Task: estimate the HSE06 hybrid DFT result for Sc2TaMn2 (Cmmm) (remark: doubtful: it relaxed to a cell whose proportions differ from the given one's by over 8%).
Answer: volume 21 Å³/atom

Q: What does DFT-LDA give for YZn$_{2}$O$_{6}$ (P$\bar{3}$1m) (remark: doubtful: the cells may be in different spin or electronic states, so their differences needn't come from the stated change)?
A: The density of states within about 0.2 eV of the Fermi level is 1.401 states/eV per atom.

Task: estimate the HSE06 hybrid DFT result for Pd$_{3}$Co$_{2}$ (Cmmm) (parallel spins).
Answer: computed band gap 0.0 eV

Task: estimate the r2SCAN meta-GGA result for ScMnGe (P4/nmm) (remark: doubtful).
Answer: shear modulus (Hill average) 68.11 GPa, Young's modulus (Hill average) 163.8 GPa, elastic constant C11 161.6 GPa, elastic constant C12 72.77 GPa, elastic constant C13 40.11 GPa and elastic constant C33 196.1 GPa

As measured, GaAs (F-43m) has a volume of 22.59 Å³/atom (diffraction).
Task: estimate the DFT (PBEsol) result for SC16 GaAs.
Answer: volume 21 Å³/atom

Q: What does Hartree-Fock give for CsK$_{2}$AsO$_{4}$ (I$\bar{4}$2m) (+1% axial strain along [110] at fixed cross-section)?
A: The computed band gap is 13.3 eV.

Q: What does SevenNet-l3i5 (machine-learned potential) give for SnPtO$_{4}$ (Cmmm)?
A: The shear modulus (Hill average) is 84.01 GPa, the Young's modulus (Hill average) is 221.0 GPa, the Poisson's ratio (Hill average) is 0.315, the longitudinal speed of sound in a polycrystal is 5.985 km/s, the transverse speed of sound in a polycrystal is 3.109 km/s and the elastic Debye temperature is 452.1 K.

Task: estimate the HSE06 hybrid DFT result for NaBa$_{2}$Sr$_{2}$B$_{3}$N$_{6}$ (Fmmm).
Answer: computed band gap 3.2 eV

Task: estimate the r2SCAN+rVV10 result for Cd$_{3}$Mg$_{3}$S$_{2}$Se$_{4}$ (P3m1).
Answer: hole mass (harmonic mean over directions) 0.512 m_e

Q: What does sX-LDA give for Ga2Al3AsSb4 (Cm) (+1% uniaxial strain along [010])?
A: The computed band gap is 0.8 eV.

Q: What does r2SCAN meta-GGA give for TiGaPt$_{10}$P$_{2}$ (I4/mmm)?
A: The volume is 15 Å³/atom.

Task: estimate the DFT (PBEsol) result for Y2SeO6 (I-42m) (-1% biaxial strain in the (110) plane).
Answer: energy relative to the unstrained cell 2.376 meV/atom and mean in-plane stress, positive in tension -2.691 GPa

Task: estimate the WC result for Ba4SrCdN2Bi2 (Cmmm) (remark: doubtful: it includes the strain energy of another functional's geometry).
Answer: energy of formation -0.8 eV/atom

Task: estimate the DFT (PBEsol) result for CaHfPb$_{2}$O$_{6}$ (F$\bar{4}$3m).
Answer: onset of strong absorption (10 per μm) 3.559 eV, reflectance at 589 nm 19.32 %, refractive index at 589 nm 2.569, extinction coefficient at 589 nm 0.000, refractive index at 193 nm 1.942 and extinction coefficient at 193 nm 1.402

Task: estimate the r2SCAN meta-GGA result for Hg$_{2}$Cd$_{3}$Se$_{4}$Te (Imm2) (remark: doubtful: the gap is so narrow that the bands may be crossed or inverted).
Answer: computed band gap 0.1 eV

Q: What does PET-OMat-S+D3(BJ) (machine-learned potential) give for C8H6Se2 (P21/c) (at 1.5 GPa)?
A: The lowest optical phonon at the zone centre (negative if imaginary) is 42.37 cm⁻¹.

Q: What does r2SCAN meta-GGA give for Ca2MgAg4In3 (P-4m2)?
A: The density of states within about 0.2 eV of the Fermi level is 0.508 states/eV per atom.

Q: What does HSE06 hybrid DFT give for TbNiC2 (Amm2)?
A: The computed band gap is 0.0 eV.

Task: estimate the PET-MAD-S 1.6 (machine-learned potential) result for PdSi$_{2}$ (Pnnm).
Answer: lowest optical phonon at the zone centre (negative if imaginary) 84.02 cm⁻¹

Q: What does DFT-LDA give for GaAlSe$_{2}$ (I4/mcm) (remark: doubtful: the gap is so narrow that the bands may be crossed or inverted)?
A: The computed band gap is 0.1 eV.

Q: What does optB88-vdW give for MgIn$_{2}$AlSn$_{2}$ (Ibam)?
A: The computed band gap is 0.0 eV.

Task: estimate the PBEsol+U result for MnHgBr$_{2}$ (C2/m).
Answer: net moment 0.0 μB/atom

Q: What does v2-sregTM give for MnRhCoGe (F$\bar{4}$3m) (uniaxial [111] strain of +2%)?
A: The density of states within about 0.2 eV of the Fermi level is 0.260 states/eV per atom, the mean Fermi velocity is 6.314 10⁵ m/s, the spin polarisation near the Fermi level is 93.62 % and the largest spin moment on one atom is 3.361 μB.

Q: What does PET-MAD-S 1.6 (machine-learned potential) give for Fr2AsOF5 (I4mm)?
A: The volume is 21 Å³/atom.

As measured, GeSe2 (amorphous) at ambient pressure has an optical gap of 2.24 eV (298 K, approximate).
Task: estimate the r2SCANh result for GeSe$_{2}$ (I$\bar{4}$2d) (external pressure of 8 GPa).
Answer: computed band gap 1.5 eV

Task: estimate the rVV10 result for C$_{4}$H$_{6}$Cl$_{10}$Si$_{4}$ (P$\bar{1}$) (external pressure of 4 GPa).
Answer: lowest optical phonon at the zone centre (negative if imaginary) 71.64 cm⁻¹

Task: estimate the r2SCAN+D3(BJ) result for NbZr$_{3}$Se$_{6}$Te$_{2}$ (P3m1).
Answer: volume 26 Å³/atom

Task: estimate the AM05 result for Ti$_{3}$In$_{5}$ (Pmmm).
Answer: density of states within about 0.2 eV of the Fermi level 0.619 states/eV per atom

Q: What does DFT (PBEsol) give for Cs$_{3}$H$_{2}$F (P$\bar{3}$m1)?
A: The computed smallest direct gap is 2.741 eV.

Task: estimate the HSEsol result for C$_{18}$H$_{8}$B$_{2}$N$_{4}$O$_{4}$ (P$\bar{1}$) (external pressure of 2 GPa).
Answer: computed smallest direct gap 1.456 eV

Q: What does HSE12 give for Ag2ZnSnSe3Te (Cm)?
A: The computed band gap is 0.9 eV.

Q: What does DFT-LDA give for Y$_{3}$Mg$_{4}$Al$_{2}$ (C2/m)?
A: The density of states within about 0.2 eV of the Fermi level is 0.630 states/eV per atom.